{"formula": "In4AlPAs4", "sg": "Cm", "case": "-2% biaxial strain in the (010) plane", "xc": "HSE06@PBE", "calculated direct gap Eg,dir [eV]": 0.906}
{"formula": "rhombohedral SnSb2S2Te2", "sg": "R3m", "case": "-2.4% biaxial strain in the (0001) plane", "xc": "rev-vdW-DF2", "remark": "doubtful: the gap is so narrow that the bands may be crossed or inverted", "calculated direct gap Eg,dir [eV]": 0.322}
{"formula": "HfZrSi2O8", "sg": "C222", "case": "+1% uniaxial strain along [100], other dimensions held", "xc": "HSE06@PBE", "calculated direct gap Eg,dir [eV]": 5.499}
{"formula": "Ba2HfO4", "sg": "I4/mmm", "xc": "LDA", "calculated direct gap Eg,dir [eV]": 3.542}
{"formula": "α-GeTe", "sg": "R3m", "case": "+1.5% biaxial strain in the (0001) plane, other dimensions held", "xc": "revPBE", "calculated direct gap Eg,dir [eV]": 0.884}
{"formula": "PtPdS4", "case": "sheet, -1.5% biaxial strain in its plane", "xc": "rev-vdW-DF2", "calculated direct gap Eg,dir [eV]": 1.238}
{"formula": "layered hexagonal aluminum nitride", "case": "at 10 GPa", "xc": "GGA-PBEsol", "calculated direct gap Eg,dir [eV]": 3.606, "observed": "AlN (F-43m): smallest direct gap = 5.93 eV (film, spectroscopic ellipsometry)"}
{"formula": "cadmium gallate spinel", "case": "-0.5% biaxial strain in the (001) plane", "xc": "HSE06@PBE", "calculated direct gap Eg,dir [eV]": 3.327, "observed": "unstrained CdGa2O4 (Fd-3m): band gap = 3.5 eV (powder, diffuse reflectance)"}
{"formula": "trigonal Rb4GaVF12", "sg": "P-3m1", "case": "+1.5% uniaxial strain along [0001]", "xc": "HSE", "calculated direct gap Eg,dir [eV]": 2.831}
{"formula": "rhombohedral Li2TaNbO6", "sg": "R-3", "case": "+1% uniaxial strain along [11-20]", "xc": "LDA", "calculated direct gap Eg,dir [eV]": 2.938}
{"formula": "orthorhombic SrSc2HfO6", "sg": "Imm2", "case": "+1.5% biaxial strain in the (001) plane", "xc": "r2SCAN+rVV10", "calculated direct gap Eg,dir [eV]": 4.408}
{"formula": "Mo2S3Te", "sg": "Imm2", "case": "-0.8% uniaxial strain along [100]", "xc": "PBE+D3(BJ)", "calculated direct gap Eg,dir [eV]": 0.701}
{"formula": "InGaSeTe", "case": "sheet, +1.2% biaxial strain in its plane", "xc": "AM05", "calculated direct gap Eg,dir [eV]": 0.660}
{"formula": "trigonal ordered ZnS0.5Se0.5", "sg": "P3m1", "case": "+3% biaxial strain in the (0001) plane, other dimensions held", "xc": "GGA-PBE", "calculated direct gap Eg,dir [eV]": 1.231}
{"formula": "CsKMgS2", "sg": "P-4m2", "xc": "PBEsol+SOC", "calculated direct gap Eg,dir [eV]": 2.255}
{"formula": "antifluorite potassium sulfide", "xc": "revPBE", "calculated direct gap Eg,dir [eV]": 2.720}